Simulation summary

formula & symmetry & system & theory & remark & result & experiment \\
\hline
tetragonal NbPb2ScO6 & P4/mmm & - & WC & doubtful & hole effective mass (harmonic mean over directions) 0.451 m_e & - \\
monoclinic LiRbH2O2 & Pm & - & r2SCAN+D3(BJ) & doubtful: it includes the strain energy of another functional's geometry & enthalpy of formation -1.50 eV per atom & - \\
monoclinic AlGa5N6 & Cm & - & PET-OMAD-S+D3(BJ) (machine-learned potential) & - & enthalpy of formation -0.83 eV per atom & - \\
rhombohedral ordered Ga0.5Al0.5N & R3m & - & PBEsol & - & calculated direct gap E_g,dir 2.639 eV & - \\
monoclinic SnNiLa2O6 & P2_1/c & spins alternating (001) planes & r2SCAN+rVV10 & - & largest on-site spin moment 1.646 μB; total energy minus that of the run with ferromagnetic starting moments -7.65 meV per Ni atom & - \\
B2 MgAu & Pm-3m & - & SevenNet-0 (machine-learned potential) & - & V/N 18.1 Å³/atom & volume 17.31 Å³/atom (diffraction) \\
tetragonal Pd2LaGe2 & I4/mmm & at 8 GPa & LDA & - & density of states within about 0.2 eV of the Fermi energy 0.530 states/eV per atom & - \\
GeS & - & freestanding sheet, -0.5% biaxial strain in its plane & PBE & - & mean nearest-neighbour distance 2.424 Å; z_max − z_min of the atomic positions 2.565 Å; shortest center-to-vertex distance in the S coordination polyhedron 2.424 Å; maximum first-shell bond length around sulfur 2.465 Å & - \\